{"formula": "Ti2PdNiSi4", "sg": "Pm", "case": "-1.2% uniaxial strain along [010]", "xc": "r²SCAN+rVV10", "density of states within about 0.2 eV of the Fermi level [states/eV per atom]": 0.366, "energy relative to the unstrained cell [meV/atom]": 1.016, "uniaxial stress, positive in tension [GPa]": -1.800}
{"formula": "MnNi2Li", "sg": "Fm-3m", "xc": "r²SCAN", "remark": "doubtful", "density of states within about 0.2 eV of the Fermi level [states/eV per atom]": 0.434}
{"formula": "ordered Si0.5Ge0.5", "sg": "P-6m2", "case": "(10-10) biaxial strain, ε = -0.75%", "xc": "HSE", "volume [Å³ per atom]": 21.1}
{"formula": "SiSe2", "sg": "C2221", "xc": "r²SCAN+D3(BJ)", "volume [Å³ per atom]": 27.8, "lab value": "SiSe2 (Ibam): volume 28.25 Å³/atom (diffraction)"}
{"formula": "KTlBr2", "sg": "R-3m", "xc": "LDA", "volume [Å³ per atom]": 32.8}
{"formula": "cupric oxide (CuO)", "sg": "P42/mmc", "case": "strained +3% in shear between [001] and [100]", "xc": "r²SCAN", "density of states within about 0.2 eV of the Fermi level [states/eV per atom]": 0.539, "mean Fermi velocity [10⁵ m/s]": 3.055, "energy relative to the unstrained cell [meV/atom]": 0.224, "shear stress [GPa]": 0.249}
{"formula": "Ti4NiAg", "sg": "P4/mmm", "case": "-1% biaxial strain in the (110) plane", "xc": "EAM (force field)", "energy relative to the unstrained cell [meV/atom]": 1.444, "mean in-plane stress, positive in tension [GPa]": -1.447}
{"formula": "Pt4Rh", "sg": "I4/m", "xc": "r²SCAN", "formation energy [eV per atom]": -0.01}
{"formula": "GeNbF6", "sg": "Fm-3m", "xc": "GGA-PBEsol", "remark": "doubtful: the average over energy may be far from the value at the Fermi level itself, and can even change the other way", "density of states within about 0.2 eV of the Fermi level [states/eV per atom]": 1.746}
{"formula": "MgZn6Se5Te2", "sg": "R3m", "xc": "r²SCAN", "lattice constant a [Å]": 4.122, "lattice constant c [Å]": 71.14, "density [g/cm³]": 5.075, "mean distance to the nearest neighbour [Å]": 2.499}
{"formula": "Mg3Sn2ZnO6", "sg": "P4mm", "case": "at 3 GPa", "xc": "r²SCAN", "hole mass (harmonic mean over directions) [m_e]": 1.833}
{"formula": "Ag6CdGa", "sg": "P4/mmm", "case": "in the unit cell of Ag6ZnGa", "xc": "r²SCAN", "bulk modulus [GPa]": 123}